According to HSEsol, LaTe3 in Cmcm has a unit cell dimension a of 4.388 Å, a unit cell dimension b of 26.309 Å and a c lattice constant of 4.361 Å. As measured, LaTe3 (Cmcm) has a = 4.392, b = 26.245, c = 4.417 Å (powder XRD, on the paper's own axes).

At the DFT-PBEsol level, erbium monosilicide (ErSi) in Cmcm shows a unit cell dimension a of 4.178 Å, a unit cell dimension b of 10.324 Å and a c lattice constant of 3.767 Å. As measured, it has a = 4.19, b = 10.35, c = 3.78 Å (diffraction, on the paper's own axes).

According to SCAN, lanthanum copper oxytelluride (LaCuOTe) in P4/nmm has a unit cell dimension a of 4.160 Å and a c lattice constant of 9.332 Å. Measurements on it find a = 4.181, c = 9.344 Å.

At the HSE06+D3 level, Zr$_2$InC MAX phase shows a unit cell dimension a of 3.305 Å and a c lattice constant of 14.793 Å. In the lab, it shows a = 3.34, c = 14.91 Å (MAX phase).

According to DFT-PBE, ThSi2-type barium digermanide in I4$_1$/amd has a unit cell dimension a of 4.815 Å and a c lattice constant of 14.865 Å. In experiments on BaGe2 (I41/amd), a = 4.769, c = 14.737 Å (diffraction).

At the BEEF-vdW level, C1b MnPtSn shows a unit cell dimension a of 6.287 Å. When MnPtSn (F-43m) is measured, a = 6.25 Å (cubic half-Heusler, 300 K, powder XRD).

According to DFT-r2SCAN, BaSn$_2$S$_5$ in Pccn has a unit cell dimension a of 6.701 Å, a unit cell dimension b of 10.754 Å and a c lattice constant of 11.558 Å. When it is measured, a = 6.674, b = 10.607, c = 11.394 Å (293 K, diffraction, on the paper's own axes).

At the DFT-HSE06 level, tellurium tetrachloride (TeCl$_4$) in C2/c (remark: it relaxed far from the starting structure) shows a unit cell dimension a of 18.637 Å, a unit cell dimension b of 10.575 Å, a c lattice constant of 17.460 Å and a β angle of 113.90 degrees.

At the BEEF-vdW level, L12 ScAl3 in Pm-3m shows a unit cell dimension a of 4.095 Å. In the lab, it shows a = 4.103 Å (L12 ordered cubic, 300 K).

At the DFT-r2SCAN level, vulcanite copper monotelluride in Pmmn shows a unit cell dimension a of 3.274 Å, a unit cell dimension b of 3.984 Å and a c lattice constant of 7.372 Å. Experimentally, it has a = 3.149, b = 4.086, c = 6.946 Å (on the paper's own axes).

According to DFT-PBE, Y-124 (Y-124) has a unit cell dimension a of 3.886 Å, a unit cell dimension b of 27.509 Å and a c lattice constant of 3.884 Å. Experiment gives Ba2YCu4O8 (Cmmm) a = 3.842, c = 27.235 Å (orthorhombic Y124, Ammm, ceramic, Ammm setting, X-ray diffraction, on the paper's own axes).

According to r²SCAN+D3, CsAg$_5$Te$_3$ in P4$_2$/mnm has a unit cell dimension a of 14.620 Å and a c lattice constant of 4.546 Å. As measured, CsAg5Te3 (P42/mnm) has a = 14.672, c = 4.601 Å (diffraction).